First-principles data

r²SCAN+U run on monoclinic V2OF8 in P2/c finished: bulk modulus = 8 GPa
r²SCAN run on orthorhombic Ce3Ni6Ga5 in Immm (remark: the magnetic order is undecided) finished: total magnetic moment per atom = 0.00 μB/atom
r²SCAN run on CaInF5 in C2/c finished: volume per atom = 11.8 A^3/atom
r²SCAN run on orthorhombic Ca(N3)2 (calcium azide) in Fddd finished: formation enthalpy = -0.20 eV/atom; vs experiment: formation enthalpy = 3.5 kcal/mol, or 0.0217 eV/atom (298 K)
r²SCAN run on Sr2TiRuO6 in P4/mmm finished: bulk modulus = 192 GPa
r²SCAN run on MnNiAl2 in P4/mmm finished: bulk modulus = 111 GPa
r²SCAN+U run on orthorhombic CuMnVO4 in Cmcm finished: total magnetic moment per atom = 0.00 μB/atom
r²SCAN run on Li4BeF6 in Cc finished: elastic shear modulus = 20 GPa, modulus of elasticity = 52 GPa
r²SCAN run on MgZnSi2As4 in I-4 finished: total magnetic moment per atom = 0.00 μB/atom
the RPA on the spins' coupling (on r²SCAN+U's orbitals) run on clinopyroxene CaNiGe2O6 (remark: too small to rank the orders) finished: RPA energy gain of ferromagnetic over antiparallel alignment = -2 meV per magnetic atom
r²SCAN+rVV10 run on triclinic LiCaP3O9 in P-1 finished: bulk modulus = 60 GPa
r²SCAN run on rhombohedral Mo2O3 (molybdenum(III) oxide) in R-3c finished: computed Eg = 0.00 eV
HSE run on Na3PS4 in I-43m finished: computed smallest direct gap = 3.33 eV; vs experiment: Na3PS4 (P-421c): band gap = 4.05 eV (powder, UV-vis diffuse reflectance)
r²SCAN+rVV10 run on orthorhombic LuRhGe in Pnma finished: formation enthalpy = -1.06 eV/atom
r²SCAN run on rhombohedral KYO2 in R-3m finished: volume per atom = 16.0 A^3/atom
AFQMC on the volume (with the RPA's size correction) run on triclinic SrAlSi5O2N7 in P1 finished: AFQMC bulk modulus = 148.9 GPa, AFQMC atomic volume = 12.21 A^3/atom, ΔV/V (AFQMC − DFT) = 0.0 %